crystal	space group	system	measured	functional	calculated band-gap energy [eV]
Sc3InN4 (scandium indium nitride)	#221	-	-	DFT-HSE06	1.45
Tl4Ga4SSe7	P3m1	at 2 GPa	-	GLLB-SC	0.20
LaYBr3Cl3	#174	+0.75% equibiaxial strain in (0001)	-	DFT-PBE	3.36
ZrSSe	-	sheet	-	GLLB-SC	1.46
Na3PS2Se2	#42	-	-	DFT (LDA)	1.29
Li6O2ClBr	#123	+2% equibiaxial strain in (001)	-	DFT-r2SCAN	5.26
In5BN6	#157	-	-	GLLB-SC	0.88
WSe2	-	sheet, on the lattice of WS2	-	DFT-PBE	1.45
Ni4GeSi3	#146	-1% equibiaxial strain in (0001)	-	DFT-r2SCAN	0.00
Na2HgGeO4	#25	at a pressure of 1.5 GPa	-	DFT-PBE	0.00
Ba2SnTiO6 (barium tin titanium oxide)	#123	-	-	revPBE	1.94
Sr2MgWO6 (strontium magnesium tungsten oxide)	#124	-	Sr2MgWO6 (I4/m): optical gap = 3.6 eV (at room temperature, from the onset of optical absorption)	DFT-PBEsol	1.65
W4S7Se	Pm	-0.5% uniaxial strain along [010]	-	DFT-r2SCAN	0.98
GaAlN2 (gallium aluminum nitride)	#156	-	-	DFT (LDA)	2.89
PbSn intermetallic	#216	-	-	DFT-PBE	0.00
Ti2Pt2GeSi	#115	-0.75% equibiaxial strain in (001)	-	B3LYP	2.04
ZnSiN2	#160	(0001)-plane biaxial strain: -2.4%, cell clamped out of plane	-	HSE06@PBE	2.31
AgFeO2 (silver iron oxide)	#63	+1% uniaxial strain parallel to [100]	unstrained AgFeO2 (3-layer polytype, R-3m): optical gap = 1.82 eV (powder, diffuse reflectance)	HSE03	2.14
Al4SbAs3	#215	-0.75% equibiaxial strain in (001)	-	LDA+SOC	0.47
SiPb	I-4m2	on the lattice of SiSn	-	DFT-r2SCAN	0.00
TaSe2 (tantalum selenide)	#194	fixed TaS2 cell	unstrained TaSe2 (2H, P63/mmc): band gap = 0 eV (a metal, no gap)	LDA (VWN)	0.00
Sn3Si3C2	P3m1	on the lattice of Ge3Si3C2	-	DFT-PBEsol	0.00
In2Ga2As3Sb	R3m	-0.75% uniaxial strain along [0001]	-	WC	0.00
Na3AgO3 (sodium silver oxide)	#136	-	-	DFT-PBE	1.56
NaLi2F3	I4/mmm	-2% uniaxial strain along [001]	-	HSE06@PBE	9.53
CsKPdBr4 (cesium potassium palladium bromide)	#47	[100], [010] shear strain component = +2.25%	-	DFT-HSE06	2.57
SnSiO4	Cmmm	+5.4% shear strain between [100] and [001]	-	GW (G0W0@PBE)	3.68
Sc2S2Se	#119	-	-	DFT-r2SCAN	0.70
LaSO	#64	(001)-plane biaxial strain: -2.25%, cell clamped out of plane	LaSO (Cmce): optical gap = 2.56 eV (the onset of absorption within the sulphur pairs, at an unstated temperature, by diffuse reflectance, on a powder)	HSE06@PBE	2.59
K2PtBr4 (potassium platinum bromide)	#123	-	-	B3LYP	3.14
SnGeSe2	#26	-	-	GLLB-SC	1.21
2H-SiC	P63mc	-	band gap = 3.3 eV (2H)	DFT (LDA)	2.13